Computed values

With DD-r²SCANH, we obtain for CHN₅O₃ (space group Cc) (-0.8% uniaxial strain along [001]) a calculated E_gap of 7.0 eV.
Calculations on SnSSe (space group Pmc21) with B1WC (remark: doubtful: it includes the strain energy of another functional's geometry) yield a ΔE relative to the Pmn21 configuration of 1.431 meV/atom.
With r²SCAN, we obtain for Ta2Co3Si (space group P63/mmc) a D_calc of 12.56 g/cc, a ⟨d_NN⟩ of 2.461 Å, a lattice parameter a of 4.804 Å, a c of 7.499 Å and a mean bond length between the Ta site and its 16 nearest neighbours of 2.804 Å.
With PBEsol, we obtain for Li₂SnS₂Se (space group Cmc2₁) a cell volume per atom of 23 Å³ per atom.
With HSE06, we obtain for PbSnO₃ (space group R3̄) (+1.5% uniaxial strain along [1-100]) a calculated E_g^dir of 4.314 eV. In experiments on unstrained PbSnO3 (Fd-3m), the band gap is 2.8 eV (powder, UV-vis diffuse reflectance).
Calculations on Ni2Ir4GaAl (space group P4/mmm) with r²SCAN+rVV10 (remark: doubtful) yield an E_form of -0.3 eV per atom.
Calculations on VHg (space group Pm3̄m) with PBEsol+DMFT (remark: not the ground state) yield a largest long-lived d-shell local moment in the paramagnetic state of 3.158 μB and a largest instantaneous d-shell magnetic moment of 3.433 μB.
Calculations on Pt4Ag3Sn (space group I4/mmm) (+2.4% biaxial strain in the (110) plane, other dimensions held) with r²SCAN (remark: doubtful: the k-mesh, or the interpolation on it, may be too coarse) yield a D(E) averaged from about 0.2 eV below to about 0.2 eV above E_F of 0.350 states/eV per atom.
Calculations on ordered CoNiGe₀.₅Si₀.₅ (space group P4mm) with SevenNet-l3i5 (machine-learned potential) yield an E_form of -0.4 eV per atom.
With PBEsol, we obtain for Ti6IrGa2 (space group P-62m) a D(E) averaged from about 0.2 eV below to about 0.2 eV above E_F of 1.134 states/eV per atom.
Calculations on InGa3AsBi3 (space group Amm2) with PET-OMat-S (machine-learned potential) yield an E_form of 0.0 eV per atom.
Calculations on 87R-SiC (space group R3m) (+2.4% biaxial strain in the (0001) plane) with HSE06 yield a calculated E_gap of 2.7 eV. As measured, unstrained SiC (α, P63mc) has a band gap of 3.02 eV (indirect).
With r²SCAN+D3(BJ), we obtain for C6H11NO2 (space group P-1) (+1.5% uniaxial strain along [010]) a cell volume per atom of 8 Å³ per atom. As measured, unstrained C6H11NO2 (P-1) has a volume of 8.07 Å³/atom (293 K, diffraction).
With evGW0@r²SCAN, we obtain for Sr₂SiH₈ (space group C2/m) a calculated E_g^dir of 5.412 eV.
With r²SCAN, we obtain for Ti₆O (space group P3̄1c) a cell volume per atom of 15 Å³ per atom. As measured, it has a volume of 15.49 Å³/atom (diffraction).
Calculations on WO₃ (space group P4̄2₁m) with LDA yield a calculated E_gap of 1.1 eV. In the lab, WO3 (P21/c) shows a band gap of 2.7 eV.
With r²SCAN, we obtain for Co₃Ni₅Ge₄ (space group P3m1) a calculated E_gap of 0.0 eV.
Calculations on AuCu3-type YPt₃ with rev-vdW-DF2 (remark: doubtful) yield a mean Fermi speed of 3.963 10⁵ m/s.
With PBEsol, we obtain for RbAgSiBr6 (space group P312) a m_e* of 0.69 mₑ.
With PBEsol, we obtain for LaAu₃Al₂ (space group P6/mmm) a cell volume per atom of 20 Å³ per atom.
With PET-OMAD-S (machine-learned potential), we obtain for CsNaInBi (space group R3m) a G_VRH of 6.38 GPa, a Young's modulus (Voigt–Reuss–Hill average) of 16.51 GPa, a second-order elastic constant C11 of 25.99 GPa, a second-order elastic constant C12 of 14.91 GPa, a second-order elastic constant C13 of 5.97 GPa and a second-order elastic constant C33 of 19.50 GPa.
With GLLB-SC, we obtain for B₄P₃As (space group I4̄2m) a hole conductivity effective mass (directional harmonic mean) of 0.263 mₑ.
Calculations on U₂N₂Te (space group P3̄m1) with PBEsol yield an E_form of -1.3 eV per atom.
Calculations on MgBeSe₂ (space group I4̄2d) with MS2 (remark: doubtful: it includes the strain energy of another functional's geometry) yield an E_form of -1.1 eV per atom.